DFT results

According to rSCAN, Cs2AgAuCl6 (space group I4/mmm) (+0.8% uniaxial strain along [001]) has a CBM effective mass of 0.33 m_e. At the DFT-HSE06 level, Al3Cu2Ru (space group P-3m1, trigonal) shows a V/N of 13.1 Å3/atom. At the DFT-r2SCAN level, CaCuFeGe2 (space group I-4m2, tetragonal) (biaxial ε_∥ = +1.2%, (001) plane) (remark: not the ground state) shows a density of states within about 0.2 eV of the Fermi energy of 0.469 states/eV per atom, a spin polarization P close to the Fermi level of -29.12 %, a maximum site-projected spin moment of 2.749 μ_B, a ΔE vs. the undeformed cell of 0.667 meV/atom and a mean biaxial stress (tension positive) of 0.796 GPa. According to SevenNet-l3i5 (machine-learned potential), CuF6Rh (space group P-3, trigonal) has a V/N of 12.5 Å3/atom. According to DFT-HSE06, AgF6Ru (space group R-3, rhombohedral) (uniaxially strained by -2.4% along [0001]) (remark: doubtful: the cell may not be fully relaxed) has a mean transverse normal strain of 1.842 %. According to DFT-HSE06, CeNF (space group R-3m) (on the lattice of ThNF) has a Debye temperature (elastic) of 252.8 K. At the r2SCAN-L level, cubic inverse perovskite Ca3GeO (at 2 GPa) shows a threshold energy for strong absorption (10 per micrometer) of 1.034 eV, a power reflection coefficient at 589 nm of 34.91 %, a real part of the complex refractive index at 589 nm of 3.295, an imaginary part of the refractive index at 589 nm of 1.342, a real part of the complex refractive index at 193 nm of 1.197 and an imaginary part of the refractive index at 193 nm of 1.436. According to HISS, O4TiV (space group Pmn2_1, orthorhombic) (remark: doubtful) has a theoretical band-gap energy of 3.77 eV. According to DFT-HSE06, AgCo (space group P4/nmm, tetragonal) has a theoretical band-gap energy of 0.00 eV. As measured, unstrained CaCd2P2 (P-3m1) has a band gap of 1.58 eV (powder, photoluminescence). At the PBE0@PBE level, CaCd2P2 (space group P-3m1, trigonal) (biaxial ε_∥ = +2%, (0001) plane) shows a theoretical band-gap energy of 1.93 eV. According to r2SCAN+D3(BJ), SnClF3 (space group Cmcm) (at 4 GPa) (remark: without LO-TO splitting) has a highest phonon wavenumber at q = 0 (without LO–TO splitting) of 692 cm-1. At the M06-2X level, CrO6RbTe (space group P312, trigonal) (at 15 GPa) shows a net spin moment of 0.11 μ_B/atom. At the SOGGA level, Co2HfNiSi5 (space group P3m1, trigonal) (uniaxially strained by -1.6% along [0001]) shows a V/N of 13.6 Å3/atom. According to DFT-PBEsol, RbTiPO5 (space group Pna21) (at 2.5 GPa) (remark: without LO-TO splitting) has a highest phonon wavenumber at q = 0 (without LO–TO splitting) of 1105 cm-1. At the DFT-r2SCAN level, Ge4Se3SnTe2 (space group I4mm, tetragonal) (biaxial ε_∥ = -2%, (110) plane) shows a strain along the (110) plane normal of 0.102 %. According to GW (G0W0@r2SCAN), Mg2Se5TeZn4 (space group Cm, monoclinic) ((100) biaxial strain, ε_∥ = +2%, ε_⊥ = 0) has a theoretical minimum direct band gap of 2.357 eV. Measurements on unstrained ReSTe (F-43m) find a volume of 21.11 Å³/atom (296 K, diffraction). At the DFT-r2SCAN level, ReSTe (space group F-43m, cubic) (biaxial ε_∥ = +2%, (111) plane) shows a V/N of 22.3 Å3/atom. According to DFT-HSE06, La4Pd3Li (space group Pmm2) (remark: doubtful: it includes the strain energy of another functional's geometry) has a formation energy per atom of -0.68 eV per atom. As measured, BeSe (zincblende, F-43m) has a smallest direct gap of 5.5 eV (direct gap at zone centre). According to DFT-PBEsol, NiAs-type BeSe has a theoretical minimum direct band gap of 2.401 eV. At the DFT-r2SCAN level, Al3Ga5N4P4 (space group R3m, rhombohedral) shows a formation energy per atom of -0.49 eV per atom. According to DFT-HSE06, Mg5ZnS2Te4 (space group Cm) has a theoretical band-gap energy of 2.62 eV. According to DFT-HSE06, CuSrTe2 (space group Cmcm, orthorhombic) has a density of states within about 0.2 eV of the Fermi energy of 0.113 states/eV per atom. According to DFT-HSE06, Hf2NZr (space group Cmmm, orthorhombic) has a V/N of 17.7 Å3/atom. At the DFT-r2SCAN level, Al4Ni2PtRu (space group Amm2, orthorhombic) shows a V/N of 12.8 Å3/atom.